At the HSE06@PBE level, MgZnH$_4$Se$_2$O$_{10}$ (P$\bar{1}$) shows a calculated electronic band gap of 5.0 eV.
At the GGA-PBE level, KSrCO$_3$F (P$\bar{6}$m2) shows a calculated electronic band gap of 4.2 eV. As measured, it has an optical gap of 6.36 eV (single crystal, UV transmission cut-off wavelength).
At the GGA-PBEsol level, TiGe$_2$O$_6$ (001) (C2/c) (10.5 Å thick film) shows a calculated electronic band gap of 2.7 eV.
According to HSE, the (001) surface of α-MgH2 (P42/mnm) (18.0 Å film) has a calculated electronic band gap of 4.5 eV.
At the HSE06@PBE level, a sheet of monoclinic indium monoselenide (C2/m) (number of layers: 2) shows a calculated electronic band gap of 2.1 eV. When InSe (rhombohedral gamma, R3m) is measured, the band gap is 1.34 eV (few layers, 12 nm, photoluminescence).
According to HSE06@PBE, a sheet of Mo$_2$SeS$_3$ has a calculated electronic band gap of 2.2 eV.
At the GGA-PBE level, Ti$_2$IrCo$_2$Al (010) (Amm2) (3.8 Å thick film) shows a calculated electronic band gap of 0.0 eV.
At the GGA-PBE level, rutile tin dioxide (001) (P4$_2$/mnm) (8.1 Å thick film) (remark: doubtful) shows a calculated electronic band gap of 0.5 eV. In the lab, bulk SnO2 (P42/mnm) shows a band gap of 3.6 eV (300 K, optical).
According to vdW-DF-cx, Ti$_2$SeS (11$\bar{2}$0) (P$\bar{6}$m2) (8.2 Å thick film) has a calculated electronic band gap of 0.0 eV.
At the GGA-PBEsol level, CaC2-type lutetium dicarbide (100) (7.0 Å thick film) shows a calculated electronic band gap of 0.0 eV. When bulk LuC2 (I4/mmm) is measured, the band gap is 0 eV (a metal, no gap).
At the HSE level, a sheet of berndtite (tin disulfide) (P$\bar{3}$m1) (1-layer) shows a calculated electronic band gap of 2.4 eV. Measurements on SnS2 (P-3m1) find a band gap of 2.27 eV (monolayer).
At the r²SCAN level, the (101) surface of NaGaTe2 (I4/mcm) (13.0 Å film) shows a calculated electronic band gap of 1.1 eV.
At the HSE06@PBE level, a (100) slab of aluminum tantalate (AlTaO$_4$) (C2/m) (17.4 Å thick film) shows a calculated electronic band gap of 5.7 eV.
According to HSE06@PBE, a sheet of SnCdSSe (R3m) (number of layers: 3) has a calculated electronic band gap of 1.1 eV.
According to HSE, 4H-germanium (0001) (19.7 Å slab, dangling bonds saturated with H) has a calculated electronic band gap of 0.8 eV.
According to PBEsol+D3(BJ), a sheet of CuSnO$_2$ (P4mm) (1-layer) has a calculated electronic band gap of 0.0 eV.